{"compound": "Li3P", "space_group": "P6/mmm", "method": "DFT-PBEsol", "lattice constant a [Å]": 4.352, "lattice constant c [Å]": 4.737, "density [g/cm³]": 1.107, "mean distance to the nearest neighbour [Å]": 2.441, "mean distance from P to its 8 nearest neighbours [Å]": 2.477, "expt.": "Li3P (hexagonal, P63/mmc): density 1.44 g/cm³ (calculated from X-ray cell)"}
{"compound": "In3Sr", "space_group": "P6_3/mmc, #194", "system": "(0001) surface plane, 7.5 Å slab", "method": "WC", "remark": "doubtful", "density of states within about 0.2 eV of the Fermi level [states/eV per atom]": 0.518}
{"compound": "SnPtS4", "space_group": "P3m1, #156", "method": "HSEsol", "calculated widest gap near the Fermi level [eV]": 1.359, "calculated gap between filled and empty levels [eV]": 1.359}
{"compound": "Pb2SSe", "space_group": "R-3m, #166", "system": "P at the S position (P_S), 14.3% P doping", "method": "DFT-r2SCAN", "lattice constant a [Å]": 4.292, "lattice constant c [Å]": 20.94, "mean distance from the doped site to its 6 nearest neighbours [Å]": 2.922, "change in volume per atom [%]": -0.732}
{"compound": "FeRu3", "space_group": "P63/mmc", "system": "(0001) surface, 6.2 Å film", "method": "RPBE", "remark": "doubtful", "work function [eV]": 4.63}
{"compound": "Pd2GeSi", "space_group": "Pm", "method": "DFT-PBEsol", "remark": "doubtful: the k-mesh, or the interpolation on it, may be too coarse", "lattice constant a [Å]": 5.716, "lattice constant b [Å]": 3.427, "lattice constant c [Å]": 12.39}
{"compound": "caesium hexafluoroantimonate", "space_group": "R-3, #148", "system": "(11-20) surface plane, 12.2 Å slab", "method": "revPBE+D3", "calculated smallest direct gap [eV]": 4.385}
{"compound": "Be3CdS3Se", "space_group": "R3m, #160", "system": "(11-20) surface plane, 7.2 Å slab", "method": "DFT-PBEsol", "mean distance to the nearest neighbour [Å]": 2.128, "distance between the film's outermost nuclei [Å]": 6.921, "shortest distance between two atoms [Å]": 2.022}
{"compound": "SnSi2C3", "space_group": "Imm2, #44", "system": "2D sheet, 2 ML", "method": "rev-vdW-DF2", "remark": "doubtful", "work function [eV]": 5.18}
{"compound": "In2AlAs3", "space_group": "I-4m2, #119", "system": "(100) surface plane, 6.4 Å slab", "method": "DFT (LDA)", "electron affinity [eV]": 4.88}
{"compound": "tetragonal strontium nickel molybdate", "system": "Cu at the Ni position (Cu_Ni), 1 in every 4 substituted", "method": "DFT-PBEsol", "substitution energy [eV]": 0.68}
{"compound": "tin antimonide", "space_group": "I-4m2, #119", "system": "(100) surface plane, 11.9 Å slab", "method": "DFT-r2SCAN", "calculated band gap [eV]": 0.00, "expt.": "bulk SnSb (alloy, R-3m): band gap 0 eV (metallic, no gap)"}
{"compound": "KMgNiO6I", "space_group": "P312, #149", "system": "(11-20) surface plane, 10.4 Å slab", "method": "DFT-r2SCAN", "surface energy [J/m2]": 0.96}
{"compound": "CdHgZnSe3", "space_group": "P3m1, #156", "system": "(11-20) surface plane, 4.2 Å slab", "method": "PET-MAD-S 1.6 (machine-learned potential)", "surface energy [J/m2]": 0.26}
{"compound": "GST-124", "space_group": "R3m, #160", "method": "DFT (LDA)", "calculated smallest direct gap [eV]": 0.254}
{"compound": "ZrTiH2", "space_group": "Pmmm, #47", "system": "neutral Ti vacancy (V_Ti), 32-atom simulation cell", "method": "rev-vdW-DF2", "density of states within about 0.4 eV of the Fermi level [states/eV per atom]": 0.602}